When GaInNAs (space group Pmn21) (-2% biaxial strain in the (001) plane) is calculated with PET-OMat-S (machine-learned potential), the wavenumber of the lowest-lying optical phonon at the Brillouin zone centre (negative if imaginary) is 66.10 1/cm.
When Ta8Ge3C (space group P422) is calculated with r2SCAN+rVV10, the cell volume per atom is 15.7 Å³ per atom.
When Ba2LaRuO6 (space group R-3) (+2% uniaxial strain along [0001], other dimensions held) is calculated with PBEsol+DMFT (remark: not the ground state), the largest screened d-shell local moment in the paramagnetic phase is 2.399 μB and the maximum equal-time d-shell moment is 2.709 μB.
We ran LDA on Ni5SbTe2 (space group I4/mmm) (at 8 GPa) and found that its calculated energy band gap is 0.00 eV.
When LuAg2Al (space group Fm-3m) is calculated with HSE06, the cell volume per atom is 19.2 Å³ per atom.
We ran HSE06 on TlScF6 (space group R-3) (pressure: 15 GPa) and found that its calculated energy band gap is 6.26 eV.
We ran PBEsol on ordered Mg0.2Cd0.2Zn0.6Se (space group R3m) (remark: doubtful) and found that its ε(0) is 9.9.
We ran rSCAN on InGa2AsSb2 (space group P3m1) and found that its D(E) averaged from about 0.2 eV below to about 0.2 eV above E_F is 0.054 states/eV per atom.
We ran HSE06 on Ta2Nb7 (space group C2/m) and found that its E_form is 0.00 eV per atom.
When ordered Ge0.5Si2.5C (space group R3m) is calculated with PBEsol (remark: without LO-TO splitting), the top zone-centre optical mode is 738 1/cm.
We ran PBEsol on AlGaAsSb (space group Cc) and found that its cell volume per atom is 25.6 Å³ per atom.
We ran mBEEF on YTlGeCl6 (space group P312) and found that its cell volume per atom is 32.6 Å³ per atom.
When La2Co3Ni (space group R-3m) is calculated with WC, the D(E) averaged from about 0.4 eV below to about 0.4 eV above E_F is 1.046 states/eV per atom, the DOS spin polarization near E_F is -32.02 % and the highest spin moment of any atom is 0.552 μB.
We ran r2SCAN on A15 Zr3Au (space group Pm-3n) and found that its wavenumber of the lowest-lying optical phonon at the Brillouin zone centre (negative if imaginary) is 88.73 1/cm.
When CaAu2AgZn2 (space group P-3m1) (-1% biaxial strain in the (0001) plane) is calculated with BEEF-vdW, the cell volume per atom is 20.2 Å³ per atom.
We ran PBEsol on InGa2P2As (space group I-4m2) and found that its harmonic average of the effective mass of holes over crystal directions is 0.127 m_e, its isotropic shear modulus μ (Hill approximation) is 41.45 GPa, its polycrystalline Young's modulus (Hill) is 104.6 GPa, its C11 is 135.9 GPa and its C12 is 28.29 GPa.
When Hf3TaCN3 (space group P4/mmm) is calculated with MACE-MPA-0 (machine-learned potential), the isotropic shear modulus μ (Hill approximation) is 152.3 GPa, the polycrystalline Young's modulus (Hill) is 392.5 GPa, the C11 is 518.3 GPa, the C12 is 247.3 GPa, the C13 is 177.6 GPa and the C33 is 539.0 GPa.
We ran PBEsol on scheelite strontium tungstate (under uniaxial strain of +0.75% in the [110] direction) and found that its strain energy per atom is 0.234 meV per atom and its uniaxial normal stress (compression negative) is 0.688 GPa.
We ran r2SCAN on InSeO3F (space group P2_1/m) and found that its CBM effective mass is 0.58 m_e.
We ran r2SCAN on Rb2P2SO5 (space group Imm2) and found that its cell volume per atom is 20.6 Å³ per atom.
We ran HSE06 on InGa2N3 (space group P3m1) ((0001) plane strained biaxially by -1.2%) and found that its calculated energy band gap is 1.57 eV.
We ran LDA on ZnN2F2 (space group C2/m) (remark: doubtful) and found that its harmonic average of the effective mass of holes over crystal directions is 3.182 m_e.
We ran HSE06 on Pt2Pd2Cd (space group Immm) and found that its cell volume per atom is 15.8 Å³ per atom.
We ran DD-r2SCANH on IrSbS (space group P213) (on the lattice of CoSbS) and found that its calculated E_g^dir is 2.359 eV.
When SrGeN2 (space group I-42d) is calculated with GW (G₀W₀@HSE06), the calculated energy band gap is 4.33 eV.
We ran LDA on TiZr5C3 (space group R3) (remark: doubtful: it includes the strain energy of another functional's geometry) and found that its E_form is -0.60 eV per atom.
We ran PBEsol on RbCsAg3AuAs2 (space group Cm) (on the lattice of RbCsAg3AuP2) (remark: doubtful) and found that its mean clamped-ion dielectric constant is 9.876 and its long-wavelength index of refraction (isotropic average) is 3.143.
When L12 titanium trialuminide (space group Pm-3m) is calculated with EAM (force field), the cell volume per atom is 16.6 Å³ per atom.
We ran vdW-DF-C09 on hcp In (space group P63/mmc) and found that its cell volume per atom is 26.7 Å³ per atom. Measurements on In (I4/mmm) find a volume of 25.49 Å³/atom (diffraction).
When La2Rh3Au (space group R-3m) (fixed La2Rh3Ni cell) is calculated with HSE06, the calculated energy band gap is 0.00 eV.
We ran r2SCAN+SOC on InAl3N3Sb (space group Pm) and found that its E_form is -0.62 eV per atom.
We ran r2SCAN on HfVW2 (space group F-43m) and found that its E_form is 0.09 eV per atom.